Simulation summary

Task: estimate the PBEsol result for orthorhombic MnFe₇B₄ [Cmm2] (-1.2% biaxial strain in the (001) plane).
Answer: first-shell Mn bond distance (max.) 2.669 Å and out-of-plane strain ε⊥ for the (001) orientation 0.727 %

Task: estimate the PBEsol+D3(BJ) result for wurtzite gallium(III) arsenide [P6₃mc] (remark: without LO-TO splitting).
Answer: highest Γ-point phonon frequency 276 cm⁻¹
Experimentally, GaAs (P63mc) has a highest zone-centre phonon of 267 cm⁻¹ (nanostructure, Raman scattering at room temperature).

Task: estimate the PBEsol result for monoclinic Ge₂Sb₂STe₄ [Cm].
Answer: formation energy per atom -0.06 eV/atom

Q: What does HSE06 give for trigonal Ba₂CaSn₃O₉ [P-3m1]?
A: The calculated minimum vertical band gap is 3.060 eV.

Q: What does PBEsol give for tetragonal TaS₄ [P4/mcc]?
A: The bulk modulus is 76 GPa.

Task: estimate the PBE+D3(BJ) result for AgI [Fm-3m].
Answer: average ε∞ 7.759
In the lab, AgI (zinc blende, F-43m) shows an electronic permittivity of 4.72.

Task: estimate the PBE result for hexagonal Cu₂FeSe₃ [P-6m2] (remark: not the ground state).
Answer: V/N 20.7 Å³/atom

Q: What does HSE06 give for an isolated sheet of BiScSTe₂ (+1% biaxial strain in its plane) (remark: doubtful)?
A: The electron affinity χ is 4.99 eV.

Task: estimate the PBEsol result for tetragonal In₅AlP₆ [P-4m2] (at 3 GPa).
Answer: electron band mass 0.10 m0

Q: What does r2SCAN give for Rb2SnI6 [Fm-3m]?
A: The V/N is 44.5 Å³/atom.
Experimentally, Rb2SnI6 (Fm-3m) has a volume of 43.36 Å³/atom (diffraction).

Q: What does PBE give for Sc6YN7 [Immm]?
A: The formation energy per atom is -1.86 eV/atom.

Q: What does PBE give for tetragonal LiAgCl₂ [P4/mmm]?
A: The formation energy per atom is -1.11 eV/atom.

Task: estimate the PET-OMat-S (machine-learned potential) result for monoclinic ZrTa₂W₂Cr [C2/m].
Answer: G_VRH 71.52 GPa and polycrystalline Young's modulus (Hill) 192.5 GPa

Task: estimate the PBEsol result for monoclinic NiSbS₄ [P2/m].
Answer: V/N 18.5 Å³/atom

Task: estimate the PBE result for orthorhombic MoVN₂ [Pmm2].
Answer: DOS near EF (about ±0.2 eV) 0.493 states/eV per atom and mean magnitude of the group velocity on the Fermi surface 3.758 10⁵ m/s

Q: What does MACE-MPA-0 (machine-learned potential) give for monoclinic Pb₂RuSnO₆ [C2/m]?
A: The bulk modulus is 136 GPa.

Task: estimate the PBEsol+SOC result for germanium (Ge).
Answer: DOS near EF (about ±0.2 eV) 0.022 states/eV per atom

Q: What does PBEsol give for tetragonal ordered Ta₀.₅Nb₀.₅C [P4/mmm] (-1% biaxial strain in the (110) plane)?
A: The lattice parameter a is 3.138 Å, the lattice parameter c is 4.390 Å, the ρ_calc is 11.45 g/cm^3, the ⟨dNN⟩ is 2.195 Å, the d_min(C–first shell) is 2.195 Å and the first-shell C bond distance (max.) is 2.234 Å.

Task: estimate the PBE+U result for Na2Ni2Ge2O7 [Ama2].
Answer: net spin moment 0.31 μ_B/atom

Task: estimate the PBEsol result for tetragonal tungsten trisulphide (WS₃) [P4/ncc].
Answer: ρ_calc 4.832 g/cm^3, ⟨dNN⟩ 2.195 Å, lattice parameter a 5.792 Å, lattice parameter c 11.47 Å and average distance from the S site to its first coordination shell 2.264 Å

Task: estimate the r2SCAN result for SiGe [P3m1] (remark: doubtful: it includes the strain energy of another functional's geometry).
Answer: formation energy per atom 0.02 eV/atom

Q: What does PBEsol give for rhombohedral In₂Al₃As₄Sb [R3m] (+1.6% uniaxial strain along [11-20])?
A: The lattice parameter a is 4.201 Å, the lattice parameter c is 51.23 Å, the ρ_calc is 4.609 g/cm^3, the ⟨dNN⟩ is 2.509 Å, the d_min(Al–first shell) is 2.450 Å and the first-shell Al bond distance (max.) is 2.625 Å.

Q: What does PBEsol give for monoclinic SnSi₅C₆ [Cm] (-1.2% biaxial strain in the (001) plane)?
A: The V/N is 11.0 Å³/atom.

Task: estimate the PET-OMat-S (machine-learned potential) result for rhombohedral ScVAs₂ [R-3m] (+1.6% biaxial strain in the (0001) plane).
Answer: strain energy 3.109 meV/atom and average in-plane normal stress (+ tensile, − compressive) 1.666 GPa

Q: What does PBEsol give for orthorhombic Ba₂TiSnO₆ [Amm2]?
A: The lattice parameter a is 8.060 Å, the unit-cell edge length b is 5.790 Å, the lattice parameter c is 5.815 Å, the ρ_calc is 6.574 g/cm^3, the ⟨dNN⟩ is 2.125 Å and the d_min(O–first shell) is 1.855 Å.

Task: estimate the PBEsol result for monoclinic LN (LiNbO₃) [C2/m] (-0.5% uniaxial strain along [010]).
Answer: first-shell Li bond distance (max.) 2.078 Å and average strain perpendicular to the loading direction 0.072 %

Task: estimate the r²SCAN+rVV10 result for an isolated sheet of indium monoselenide (InSe).
Answer: electron affinity χ 3.58 eV

Task: estimate the PBEsol result for tetragonal IrNi₂Cu₂ [I4/mmm].
Answer: ρ_calc 12.46 g/cm^3, ⟨dNN⟩ 2.474 Å, lattice parameter a 2.577 Å, lattice parameter c 17.53 Å and mean Ir-site bond distance (CN = 12) 2.612 Å

Task: estimate the PBEsol result for rhombohedral scandium aluminate (ScAlO₃) [R32] (R32 order with 75% unlike pairs).
Answer: V/N 10.0 Å³/atom
In experiments on ScAlO3 (Pnma), the volume is 9.30 Å³/atom (diffraction).

Q: What does PBEsol give for tetragonal Rb₂PbCdCl₆ [P4/mmm] (at 4.5 GPa)?
A: The lattice parameter a is 5.236 Å, the lattice parameter c is 10.25 Å, the ρ_calc is 4.156 g/cm^3, the ⟨dNN⟩ is 2.746 Å, the d_min(Cl–first shell) is 2.431 Å and the first-shell Cl bond distance (max.) is 2.618 Å.

Q: What does LDA give for indium(III) antimonide (InSb) (on the lattice of GaSb)?
A: The bulk modulus is 107 GPa.
In experiments on unstrained InSb (zincblende, F-43m), the bulk modulus is 47.4 GPa.

Q: What does LDA give for NbMo2N3 [P-6m2] (remark: doubtful: it includes the strain energy of another functional's geometry)?
A: The relative energy E_rel (reference: P-3m1 ordering) is 3.445 meV/atom.